MoReS4, two-dimensional structure
functional: DFT (PBE)
electron work function: 4.5 eV

ordered Cd0.25Mg0.25Zn0.5Se (space group P-42m), +1.6% biaxial strain in the (110) plane
functional: DFT (PBE)
remark: without LO-TO splitting
highest phonon wavenumber at q = 0 (without LO–TO splitting): 275 1/cm

SbBiSe2Te (space group R3m)
functional: PBE+D3(BJ)
formation energy per atom: -0.3 eV per atom

PtMnSb (space group I-4m2)
functional: DFT-LDA
remark: not the ground state
volume: 19 Å^3/atom
lab value: PtMnSb (F-43m): volume = 19.81 Å³/atom (diffraction)

GaAl5Sb6 (space group Cm)
functional: GLLB-SC
harmonic mean of the directional hole effective masses: 0.184 mₑ

Cd3Mn2Te5 (space group R-3m), spins ferromagnetic
functional: DFT (PBEsol)
volume: 25 Å^3/atom

ordered Hf0.5Ti0.5O2 (space group Pmn2_1), -2.4% biaxial strain in the (010) plane
functional: DFT (PBEsol)
lattice parameter a: 3.789 Å
b-axis lattice constant: 6.324 Å
c: 9.002 Å
crystal density: 4.471 g/cm³
mean distance to the closest neighbouring atom: 1.870 Å
shortest Ti–X distance (X in the first shell): 1.768 Å
lab value: unstrained Hf0.5Ti0.5O2 (Pbcn): density = 7.21 g/cm³

Pb3Sn2TiO9 (space group Pm), +1.6% biaxial strain in the (001) plane
functional: HSE03
calculated E_gap: 2.6 eV